Simulation summary

[SCAN] Sc2Ti3N4 in P-3m1, -1% biaxial strain in the (0001) plane: density of states within about 0.2 eV of the Fermi level = 0.420 states/eV per atom
[WC] SrWF6 in Fm-3m, cubic: density of states within about 0.2 eV of the Fermi level = 1.952 states/eV per atom, shear modulus (Hill average) = 17.97 GPa, Young's modulus (Hill average) = 48.71 GPa, elastic constant C11 = 149.7 GPa, elastic constant C12 = 9.28 GPa, elastic constant C44 = 3.56 GPa
[DFT-PBEsol] Li2TcF6 in P-3m1, trigonal (remark: doubtful: the average over energy may be far from the value at the Fermi level itself, and can even change the other way): density of states within about 0.2 eV of the Fermi level = 1.768 states/eV per atom
[DFT-r2SCAN] CaEuFe4Si4 in Cmmm, -1% biaxial strain in the (010) plane (remark: doubtful: it relaxed to a cell whose proportions differ from the given one's by over 8%): density of states within about 0.2 eV of the Fermi level = 0.613 states/eV per atom, spin polarisation near the Fermi level = 57.91 %, largest spin moment on one atom = 6.658 μB, energy relative to the unstrained cell = 1.850 meV/atom, mean in-plane stress, positive in tension = -2.021 GPa
[DFT (LDA)] IrSn2 in Fm-3m, cubic, (110) plane strained biaxially by +1.5%, remaining dimensions unchanged: density of states within about 0.2 eV of the Fermi level = 0.455 states/eV per atom, mean Fermi velocity = 7.284 10⁵ m/s, energy relative to the unstrained cell = 9.111 meV/atom, mean in-plane stress, positive in tension = 4.341 GPa
[AM05] Ag2Au6GeSb in C2, monoclinic: density of states within about 0.2 eV of the Fermi level = 0.254 states/eV per atom
[DFT-PBEsol] CaHf2Pt3 in P4/mmm, tetragonal: density of states within about 0.2 eV of the Fermi level = 0.586 states/eV per atom
[DFT-PBEsol] Ba2Al7Sn in P-4m2, tetragonal: density of states within about 0.2 eV of the Fermi level = 0.275 states/eV per atom
[DFT-r2SCAN] FeCo8 in I4/mmm, tetragonal, -2% uniaxial strain parallel to [110]: density of states within about 0.2 eV of the Fermi level = 0.679 states/eV per atom, spin polarisation near the Fermi level = -63.00 %, largest spin moment on one atom = 2.862 μB
[DFT (LDA)] Ti2FePt in P4/mmm, tetragonal: density of states within about 0.2 eV of the Fermi level = 0.894 states/eV per atom, mean Fermi velocity = 2.819 10⁵ m/s
[DFT-HSE06] IrPb2 in Fm-3m: density of states within about 0.2 eV of the Fermi level = 0.330 states/eV per atom, mean Fermi velocity = 9.235 10⁵ m/s
[rVV10] TaTi2S2Se4 in Cm: density of states within about 0.2 eV of the Fermi level = 0.480 states/eV per atom, shear modulus (Hill average) = 25.64 GPa, Young's modulus (Hill average) = 63.45 GPa, Poisson's ratio (Hill average) = 0.237
[DFT-PBEsol] Sc4FePt in P4/mmm, tetragonal: density of states within about 0.2 eV of the Fermi level = 0.955 states/eV per atom
[DFT-r2SCAN] hexagonal Mn3Sn: density of states within about 0.2 eV of the Fermi level = 0.793 states/eV per atom, spin polarisation near the Fermi level = -53.64 %, largest spin moment on one atom = 3.830 μB; vs observed: ordered moment 3 μB (hexagonal, AB-stacked breathing kagome, for Mn, neutron diffraction)
[DFT-r2SCAN] UCuSn in P63/mmc, hexagonal: density of states within about 0.2 eV of the Fermi level = 0.808 states/eV per atom, spin polarisation near the Fermi level = 34.65 %, largest spin moment on one atom = 2.504 μB
[MS-B86bl] Ni7Mg in Fm-3m, +1% biaxial strain in the (001) plane: density of states within about 0.2 eV of the Fermi level = 0.947 states/eV per atom, spin polarisation near the Fermi level = -62.42 %, largest spin moment on one atom = 0.708 μB
[WC] MnCoZn2 in I4/mmm, tetragonal, pressure: 6 GPa: density of states within about 0.2 eV of the Fermi level = 0.567 states/eV per atom, mean Fermi velocity = 4.246 10⁵ m/s, spin polarisation near the Fermi level = -37.07 %, largest spin moment on one atom = 3.072 μB
[TASK] MnAu3Ga in P21/m, monoclinic, in the ferromagnetic phase: density of states within about 0.2 eV of the Fermi level = 0.258 states/eV per atom, spin polarisation near the Fermi level = -8.72 %, largest spin moment on one atom = 4.324 μB
[r2SCAN+D3(BJ)] VWNbS6 in Cm, monoclinic: density of states within about 0.2 eV of the Fermi level = 0.394 states/eV per atom
[vdW-DF-C09] Pd4AuIn in C2/m, monoclinic: density of states within about 0.2 eV of the Fermi level = 0.442 states/eV per atom
[rMS-RPBEl] SrAu3Ga2 in P6/mmm, hexagonal: density of states within about 0.2 eV of the Fermi level = 0.430 states/eV per atom
[BEEF-vdW] Hf5Ag3 in P4/mmm, tetragonal: density of states within about 0.2 eV of the Fermi level = 0.670 states/eV per atom
[DFT (LDA)] Sn6Si3C in R3m, rhombohedral: density of states within about 0.2 eV of the Fermi level = 0.120 states/eV per atom
[DFT-r2SCAN] WOS in P4/nmm, tetragonal: density of states within about 0.2 eV of the Fermi level = 0.449 states/eV per atom, shear modulus (Hill average) = 22.74 GPa, Young's modulus (Hill average) = 61.16 GPa, elastic constant C11 = 236.0 GPa, elastic constant C12 = 149.7 GPa, elastic constant C13 = 12.22 GPa